Calculated properties

monoclinic SrBiF7 (#11) was studied in HSE06 hybrid DFT, where its theoretical E_g equals 4.25 eV.

Within r2SCAN meta-GGA, TiV5Fe6 (Cmmm) is found to have a theoretical E_g of 0.00 eV.

tetragonal silver zinc phosphate (#82) was studied in HSE06 hybrid DFT, where its theoretical E_g equals 3.78 eV.

monoclinic CuMg4Al9Si9O36 (#3) was studied in r2SCAN meta-GGA, where its theoretical E_g equals 2.61 eV.

Within r2SCAN meta-GGA, SrPdPtAl5 (Imm2) is found to have a theoretical E_g of 0.00 eV.

M'-fergusonite europium tantalate was studied in HSE06 hybrid DFT, where its theoretical E_g equals 3.50 eV.

rhombohedral Zr2MnAl3 (#166) was studied in r2SCAN meta-GGA, where its theoretical E_g equals 0.00 eV.

Within HSE06 hybrid DFT, NiAsTe (Pmn21) is found to have a theoretical E_g of 0.00 eV.

Within HSE06 hybrid DFT, tetragonal HfRuIr2 (#123) is found to have a theoretical E_g of 0.00 eV.

In experiments on Bi2Se3 (rhombohedral alpha, R-3m), the band gap is 0.35 eV. Within HSE06 hybrid DFT, monoclinic bismuth triselenide (#11) is found to have a theoretical E_g of 1.14 eV.

orthorhombic CaAu4Zn (#63) was studied in HSE06 hybrid DFT, where its theoretical E_g equals 0.00 eV.

Within HSE06 hybrid DFT, IrBrCl2 (C2/m) is found to have a theoretical E_g of 2.96 eV.

monoclinic Cu3ReBr2F6 (#12) was studied in HSE06 hybrid DFT, where its theoretical E_g equals 0.20 eV.

Within HSE06 hybrid DFT, NaMgHSe (R-3m) is found to have a theoretical E_g of 4.04 eV.

Within HSE06 hybrid DFT, monoclinic LTON (#4) is found to have a theoretical E_g of 2.50 eV.

Within r²SCAN+rVV10, monoclinic CsBaTaSe4 (#11) is found to have a theoretical E_g of 2.39 eV.